compound, space group, case, theory, remark, result, experimental value
B1 indium(III) nitride, -, -, PBE, without LO-TO splitting, highest phonon wavenumber at q = 0 (without LO–TO splitting) 251 cm⁻¹, "InN (F-43m): highest zone-centre phonon 457 cm⁻¹ (film, Raman scattering)"
ordered RuSi0.25Ge0.75, "R3, No. 146", -, PET-OMat-S (machine-learned potential), -, formation energy -0.33 eV/atom, -
PbSnP2, R3m, +4.5% biaxial strain in the (0001) plane, PET-MAD-S 1.6+D3(BJ) (machine-learned potential), -, lowest Γ-point phonon frequency excluding acoustic modes (imaginary reported as negative) 36.96 cm⁻¹, -
cesium germanium trichloride (CsGeCl3), "Pm-3m, No. 221", lattice parameters set to CsGeBr3 values, PBEsol, -, hole eff. mass (directional harmonic avg.) 0.143 m_e, -
In3Ga5N8, Pm, +1.5% biaxial strain in the (001) plane, GFN1-xTB (tight binding), -, mean atomic volume 14.6 Å^3/atom, -
stishovite (SiO2), P42/mnm, -, r2SCAN, -, ΔE (vs. I-42d phase) 140.8 meV atom⁻¹, -
Li8SiGeO8, Amm2, -, PBEsol0, -, computed energy gap 6.98 eV, -
S3SiZn, "Cc, No. 9", -, SevenNet-l3i5 (machine-learned potential), -, mean atomic volume 21.8 Å^3/atom, -
Mg4N4Sn, "P-43m, No. 215", -, PBEsol, -, hole eff. mass (directional harmonic avg.) 2.232 m_e; Voigt–Reuss–Hill shear modulus 79.08 GPa; isotropic Young's modulus in the Voigt–Reuss–Hill (VRH) scheme 193.9 GPa; single-crystal elastic constant C11 226.7 GPa; single-crystal elastic constant C12 63.37 GPa, -
WTe2, -, sheet, PBEsol, -, average in-plane Young's modulus of the sheet 95.68 N/m, -
copper zinc silicon sulfide (Cu2ZnSiS4), "Pmn21, No. 31", (001) plane strained biaxially by -2.4%, PBEsol, -, computed energy gap 1.47 eV, "unstrained Cu2ZnSiS4 (orthorhombic, wurtzite-derived, Pmn21): band gap 3.25 eV"
ordered Ba0.5Ca0.5NbO3, "P4/mmm, No. 123", -, PBEsol, -, a-axis lattice constant 4.033 angstrom; lattice parameter c 8.055 angstrom; calculated density 5.821 g/cc; average nearest-neighbor distance ⟨dNN⟩ 2.166 angstrom; shortest Ca–neighbor distance in the first coordination shell 2.788 angstrom; first-shell Ca bond distance (max.) 2.852 angstrom, -